Benchmark for C12H16CoN2O8 (Imm2)

### Volume
| source | value | notes |
|---|---|---|
| measured | 8.90 Å³/atom | 298 K, diffraction |
| r2SCAN+rVV10 | 8.68 Å³/atom | calculated |